Formula & Symmetry & System & measured & Functional & Remark & Result \\
\hline
GaScPAs & P3m1 & - & - & DFT (PBEsol) & - & incompressibility 66 GPa \\
NiCuRu$_2$ & P3m1 & - & - & MACE-MPA-0 (machine-learned potential) & - & G$_{Hill}$ 101.1 GPa; Young's modulus E in the Hill approximation 261.3 GPa; elastic stiffness constant C$_{11}$ 374.1 GPa; elastic stiffness constant C$_{12}$ 145.7 GPa; elastic stiffness constant C$_{13}$ 127.8 GPa; elastic stiffness constant C$_{33}$ 339.4 GPa \\
sphalerite-type CdTe & - & biaxial ε$_∥$ = -1%, (110) plane & unstrained CdTe (F-43m): hole mass 0.72 mₑ (of the heavy hole) & PBEsol+D3 & - & direction-averaged hole mass m$_h$ (harmonic mean) 0.132 mₑ \\
CdCaC$_2$O$_6$ & R$\bar{3}$ & keeping the CaMgC$_2$O$_6$ lattice & - & PBE0@PBE & - & calculated lowest direct bandgap 7.808 eV \\
NbV$_3$N$_4$ & P4/mmm & - & - & r2SCAN meta-GGA & - & N(E) within ~0.2 eV of E$_F$ 0.769 states/eV per atom \\
B1 BaSe & - & under uniaxial strain of -1% in the [110] direction & - & DFT (PBEsol) & - & wavenumber of the lowest-lying optical phonon at the Brillouin zone centre (negative if imaginary) 106.5 1/cm; lattice thermal conductivity at 300 K, averaged over x, y and z 8.412 W/mK; lattice thermal conductivity (κ$_{xx}$ + κ$_{yy}$ + κ$_{zz}$)/3 at 300 K with one isotope per element 8.637 W/mK \\
Ta2PtAl5 & P4/mmm & - & - & DFT (PBEsol) & without LO-TO splitting & highest optical phonon frequency at Γ 335 1/cm \\
TiTaC & P3m1 & - & - & DFT (PBEsol) & - & E$_{form}$ -0.6 eV/atom \\